CdHgZn2S4 (P-42m), +3.6% shear strain between [110] and [001]
functional: Hartree-Fock+SOC
remark: without LO-TO splitting
ω$_{max}$(Γ): 313 1/cm

Ga$_2$In$_5$Sb$_7$ (I-4m2)
functional: PET-OMAD-S (machine-learned potential)
remark: without LO-TO splitting
ω$_{max}$(Γ): 202 1/cm

Ta$_2$Hf$_2$CN$_3$ (P4mm)
functional: PET-OMat-S (machine-learned potential)
remark: without LO-TO splitting
ω$_{max}$(Γ): 638 1/cm

ZnMg$_4$S$_4$Te (I-4)
functional: hybrid DFT (HSE06)
remark: without LO-TO splitting
ω$_{max}$(Γ): 340 1/cm

K$_2$Rb$_3$CsAs$_2$ (P3m1), -2% uniaxial strain along [0001]
functional: DFT (r2SCAN)
remark: without LO-TO splitting
ω$_{max}$(Γ): 125 1/cm

Sc2Zr2CoNiZn2 (I4mm), at 8 GPa
functional: hybrid DFT (HSE06)
remark: without LO-TO splitting
ω$_{max}$(Γ): 289 1/cm

Ga$_6$PAs$_5$ (P-4m2)
functional: DFT (r2SCAN)
remark: without LO-TO splitting
ω$_{max}$(Γ): 358 1/cm

potassium calcium bromide (KCaBr$_3$) (Cmcm), -1.5% biaxial strain in the (001) plane
functional: DFT (PBEsol)
remark: without LO-TO splitting
ω$_{max}$(Γ): 218 1/cm

HgYCsBr$_6$ (P312), at 1 GPa
functional: DFT (PBEsol)
remark: without LO-TO splitting
ω$_{max}$(Γ): 204 1/cm

B19 VPt (Pmma), +1.6% uniaxial strain along [010]
functional: MEAM (force field)
remark: without LO-TO splitting
ω$_{max}$(Γ): 396 1/cm

YSc$_5$N$_6$ (Pmmm)
functional: DFT (r2SCAN)
remark: without LO-TO splitting
ω$_{max}$(Γ): 656 1/cm

Rb2CaI3Cl (Immm)
functional: DFT (PBEsol)
remark: without LO-TO splitting
ω$_{max}$(Γ): 286 1/cm

CMo$_2$ (P-3m1)
functional: hybrid DFT (HSE06)
remark: without LO-TO splitting
ω$_{max}$(Γ): 631 1/cm

Co$_2$IrNb (P4/mmm), +0.8% biaxial strain in the (110) plane
functional: HSEsol
remark: without LO-TO splitting
ω$_{max}$(Γ): 265 1/cm

AuAsSe (Cm), on the lattice of AuAsTe
functional: HSE06+D3(BJ)
remark: without LO-TO splitting
ω$_{max}$(Γ): 276 1/cm

YLaS$_2$ (R-3m)
functional: DFT (r2SCAN)
remark: without LO-TO splitting
ω$_{max}$(Γ): 277 1/cm

Al$_2$Mn$_2$Ge (P-3m1)
functional: hybrid DFT (HSE06)
remark: doubtful; without LO-TO splitting
ω$_{max}$(Γ): 319 1/cm

HfZrVN3 (P-6m2)
functional: PET-MAD-S 1.6 (machine-learned potential)
remark: without LO-TO splitting
ω$_{max}$(Γ): 707 1/cm

D03-ordered triiron aluminide
functional: PET-OMat-S (machine-learned potential)
remark: without LO-TO splitting
ω$_{max}$(Γ): 353 1/cm

Al$_3$PSb$_2$ (Pmm2)
functional: DFT (PBEsol)
remark: without LO-TO splitting
ω$_{max}$(Γ): 402 1/cm

CdS (P63mc)
functional: DFT (PBEsol)
remark: without LO-TO splitting
ω$_{max}$(Γ): 296 1/cm
expt.: CdS (F-43m): highest zone-centre phonon 246 cm⁻¹ (film, 4.1 nm, 100 K, in situ resonant Raman)

barium disilicide (BaSi$_2$) (P6/mmm), +1% uniaxial strain along [11-20], other dimensions held
functional: BEEF-vdW
remark: without LO-TO splitting
ω$_{max}$(Γ): 402 1/cm
expt.: BaSi2 (orthorhombic, Pnma): highest zone-centre phonon 486 cm⁻¹ (film, Raman microscopy)

Y2PSb (P4/mmm)
functional: DFT (PBEsol)
remark: without LO-TO splitting
ω$_{max}$(Γ): 222 1/cm

In$_7$P$_4$Sb$_3$ (R3m)
functional: PET-OMAD-S (machine-learned potential)
remark: without LO-TO splitting
ω$_{max}$(Γ): 310 1/cm

CaBa$_4$Te$_5$ (I4/mmm), on the lattice of Sr4CaTe5
functional: hybrid DFT (HSE06)
remark: without LO-TO splitting
ω$_{max}$(Γ): 199 1/cm

AuNi$_4$Sc (F-43m), +3.6% uniaxial strain along [111], other dimensions held
functional: DFT (PBEsol)
remark: without LO-TO splitting
ω$_{max}$(Γ): 348 1/cm

L12 Pd$_3$Ti, +1% biaxial strain in the (001) plane
functional: SevenNet-l3i5 (machine-learned potential)
remark: without LO-TO splitting
ω$_{max}$(Γ): 212 1/cm

Bi$_3$Zn$_4$Ba$_2$P (C222), -1.5% biaxial strain in the (001) plane
functional: PET-MAD-S 1.6 (machine-learned potential)
remark: doubtful: it relaxed to a cell whose proportions differ from the given one's by over 8%; without LO-TO splitting
ω$_{max}$(Γ): 217 1/cm

sulvanite-type copper tantalum telluride
functional: DFT (PBEsol)
remark: without LO-TO splitting
ω$_{max}$(Γ): 225 1/cm

NbTa$_2$Sb (P4$_2$/mmc)
functional: DFT (PBEsol)
remark: without LO-TO splitting
ω$_{max}$(Γ): 262 1/cm

AuCaN (P4$_2$/mmc)
functional: PET-MAD-S 1.6 (machine-learned potential)
remark: without LO-TO splitting
ω$_{max}$(Γ): 754 1/cm

Al$_3$CuNi$_2$ (P-3m1), on the lattice of Pd2CuAl3
functional: DFT (PBEsol)
remark: without LO-TO splitting
ω$_{max}$(Γ): 268 1/cm